DFT results

Compound & Symmetry & System & Functional & Remark & Calculated band gap [eV] & experimental value \\
\hline
PdIr$_{2}$CoGe$_{4}$ & Pm & - & DFT-PBEsol & - & 0.00 & - \\
Cr & Im-3m & +2.25% shear strain between [001] and [110] & DFT (r2SCAN) & - & 0.00 & unstrained Cr (Im-3m): band gap = 0 eV (a metal, no gap) \\
Ga$_{4}$MgCa & P6/mmm & - & SCAN+rVV10 & - & 0.00 & - \\
C$_{4}$H$_{6}$N$_{4}$O$_{3}$S$_{2}$ & P-1 & (100) plane strained biaxially by -1.5% & DFT (LDA) & - & 3.23 & - \\
MoZr$_{2}$Hg & P4/mmm & keeping the MgZr$_{2}$Mo lattice & DFT (r2SCAN) & - & 0.00 & - \\
SbOCl & P4/nmm & - & HSE06+D3 & - & 2.72 & - \\
Cu$_{3}$NbV$_{2}$ & P4/mmm & - & hybrid DFT (HSE06) & - & 0.00 & - \\
Al$_{3}$Au$_{3}$Zr$_{2}$Sc & Amm2 & keeping the ScZr$_{2}$Cu$_{3}$Al$_{3}$ lattice & hybrid DFT (HSE06) & - & 0.00 & - \\
YbAsO4 & I41/amd & -1.5% uniaxial strain along [001] & HSE12 & 4f levels left out & 6.64 & - \\
WC-type MoC & - & shear strain of +1.8% between the [0001] and [11-20] directions & HISS & - & 0.00 & unstrained MoC (phase not stated): band gap = 0 eV (a metal, no gap) \\
Fe$_{2}$NbMg & Fm-3m & - & hybrid DFT (HSE06) & - & 0.00 & - \\
InPd$_{4}$Ni & Cmmm & 3 GPa & hybrid DFT (HSE06) & - & 0.00 & - \\
Nb$_{4}$TaN$_{5}$ & R-3m & 4.5 GPa & DFT (r2SCAN) & - & 0.00 & - \\
RhNb & P4/mmm & - & hybrid DFT (HSE06) & - & 0.00 & band gap = 0 eV (L1_0, a metal, no gap) \\
hemusite (MoSnCu$_{6}$S$_{8}$) & - & 8 GPa & AM05 & - & 0.78 & - \\
GeSi$_{6}$C & Amm2 & under uniaxial strain of +0.75% in the [001] direction & DFT (r2SCAN) & - & 0.00 & - \\
ZnSnPbS$_{3}$ & I4mm & - & hybrid DFT (HSE06) & - & 0.50 & - \\
C$_{6}$H$_{16}$O$_{4}$P$_{2}$ & P-1 & - & rVV10 & - & 3.43 & - \\
AgRu$_{8}$ & I4/mmm & - & PBEsol+DMFT & - & 0.00 & - \\
BiPSe$_{3}$ & P2$_{1}$/m & - & PBE0 & - & 1.19 & - \\
AgPd$_{5}$ & C2/m & - & hybrid DFT (HSE06) & - & 0.00 & - \\
MgSr$_{4}$Ba & Amm2 & - & DFT (r2SCAN) & - & 0.00 & - \\
Ni3Pt2Ag & Cm & on the lattice of Ru3Pt2Ag & PBEsol+DMFT & - & 0.00 & - \\
Pb$_{5}$S$_{2}$SeTe$_{2}$ & I4mm & (110) plane strained biaxially by +1% & hybrid DFT (HSE06) & - & 1.09 & - \\
SnGaCuSe$_{4}$ & I-4 & - & hybrid DFT (HSE06) & - & 1.58 & SnGaCuSe4 (tetragonal): band gap = 1.42 eV \\
Ni5Co2Sn & I4/mmm & - & v2-sregTM & - & 0.00 & - \\
In$_{3}$NaSb$_{2}$Te$_{2}$ & P-4m2 & - & B3LYP & - & 1.14 & - \\
Ru$_{2}$USi$_{2}$ & I4/mmm & - & hybrid DFT (HSE06) & not the ground state & 0.00 & band gap = 0 eV (a metal, no gap) \\
Ti3TaTl2C2 & P3m1 & - & hybrid DFT (HSE06) & - & 0.00 & - \\
double perovskite NiMoBa$_{2}$O$_{6}$ & - & - & DD-PBE0 & not the ground state & 2.83 & - \\
CoRbO$_{6}$Br & P312 & - & DFT-PBEsol & - & 0.00 & - \\
Ga$_{3}$PAs$_{2}$ & C2/m & C2/m ordering, 50% unlike pairs & hybrid DFT (HSE06) & - & 0.00 & - \\